compound & space group & system & observed & method & result \\
\hline
LaFeSi & P4/nmm & - & a = 4.062, c = 7.179 Å (PbFCl type) & PBEsol & lattice parameter a 4.046 angstrom; lattice parameter c 7.023 angstrom; density 6.438 g/cm^3; mean NN distance 2.530 angstrom; shortest nearest-neighbor distance 2.303 angstrom \\
SrSn₂As₂ & #166 & under +1.6% of biaxial strain in the (0001) plane & unstrained SrSn2As2 (R-3m): a = 4.204, c = 26.726 Å (diffraction) & PBEsol & lattice parameter a 4.287 angstrom; lattice parameter c 26.01 angstrom \\
geikielite (magnesium titanate) & - & Nb_{Ti}, 25% Nb & - & r²SCAN & lattice parameter a 5.090 angstrom; lattice parameter c 13.95 angstrom; mean dopant–neighbour distance over the 6 closest atoms 2.028 angstrom; change in average atomic volume 2.059 % \\
MnFe2 & Cmmm & - & - & PBE & lattice parameter a 2.799 angstrom; unit-cell parameter b 3.977 angstrom; lattice parameter c 12.08 angstrom; density 8.232 g/cm^3; mean NN distance 2.431 angstrom; shortest nearest-neighbor distance 2.431 angstrom \\
GeHf₃O₈ & #115 & - & - & PBEsol & lattice parameter a 6.142 angstrom; lattice parameter c 8.692 angstrom \\
Cd₂Zn₂SSe₃ & #6 & - & - & r²SCAN & lattice parameter a 6.789 angstrom; unit-cell parameter b 4.114 angstrom; lattice parameter c 7.130 angstrom \\
Li₂AuCd & #225 & In_{Cd}, 1 in 8 & - & r²SCAN & lattice parameter a 6.323 angstrom; mean dopant–neighbour distance over the 8 closest atoms 2.761 angstrom; change in average atomic volume 0.602 % \\
MoN (molybdenum mononitride) & #194 & O_{N}, 25% O & - & PBEsol & lattice parameter a 2.815 angstrom; lattice parameter c 11.61 angstrom; mean dopant–neighbour distance over the 6 closest atoms 2.273 angstrom; change in average atomic volume 1.489 % \\